First-principles data

According to HSEsol, ordered Ba0.5Sr0.5O [R-3m, No. 166] (-1.5% biaxial strain in the (0001) plane) has a calculated band gap of 3.91 eV.

According to PBE, zinc-blende gallium(III) arsenide [F-43m, No. 216] has a calculated band gap of 0.15 eV. Experiment gives it a band gap of 1.4 eV (zincblende).

At the LDA level, Ba3PBi [P-6m2, No. 187] (remark: doubtful: the gap is so narrow that the bands may be crossed or inverted) shows a calculated band gap of 0.05 eV.

According to HSE06, PZT 50/50 [P4/mmm, No. 123] (at 6 GPa) has a calculated band gap of 2.82 eV.

At the RPBE+D3 level, ordered In0.125Ga0.875Se [P3m1, No. 156] shows a calculated band gap of 0.93 eV.

According to LDA (VWN), SrMg [Pm-3m] (on the lattice of SrCd) has a calculated band gap of 0.00 eV.

At the HSE06 level, Zn5S3Se2 [R3m] shows a calculated band gap of 2.74 eV.

At the GW (G0W0 from PBE) level, rutile stannic oxide (+2% biaxial strain in the (001) plane, other dimensions held) shows a calculated band gap of 1.35 eV. Experiment gives unstrained SnO2 (rutile, P42/mnm) a band gap of 3.8 eV (powder, UV-vis-NIR diffuse reflectance).